DFT results

formula & symmetry & case & functional & remark & result & expt. \\
\hline
cubic Ni & Pm-3n & - & HSE12 & doubtful & average volume per atom 11.6 Å3/atom & Ni (Fm-3m): volume 10.94 Å³/atom (diffraction) \\
orthorhombic CTa$_{2}$Zr & Cmmm & (001) plane strained biaxially by -1% & r²SCAN & - & lowest optical-branch frequency at the BZ center (negative for an imaginary mode) 109.9 cm-1 & - \\
trigonal ordered ZnS$_{0.25}$Se$_{0.25}$Te$_{0.5}$ & P3m1 & - & PBEsol & - & average volume per atom 24.3 Å3/atom & - \\
AlB2-type B$_{2}$Nb & - & - & LDA & - & N(E) within ~0.2 eV of E$_{F}$ 0.337 states/eV per atom; average band velocity magnitude at E$_{F}$ 8.366 10⁵ m/s & - \\
Li2SnO3 & Cmmm & +2.4% uniaxial strain along [100], other dimensions held & r²SCAN & - & strain energy 5.193 meV/atom; tension-positive uniaxial stress 6.394 GPa & - \\
orthorhombic Co$_{3}$NiV$_{2}$ & Cmmm & under 10 GPa & PET-OMat-S (machine-learned potential) & - & lowest optical-branch frequency at the BZ center (negative for an imaginary mode) 150.6 cm-1 & - \\
hexagonal GeMgN$_{2}$ & P6$_{3}$/mmc & - & LDA & doubtful: it includes the strain energy of another functional's geometry & ΔE$_{f}$ -0.03 eV/atom & - \\
monoclinic S$_{2}$Se$_{2}$SnTa & C2/m & - & HSE06 & - & calculated bandgap energy 0.00 eV & - \\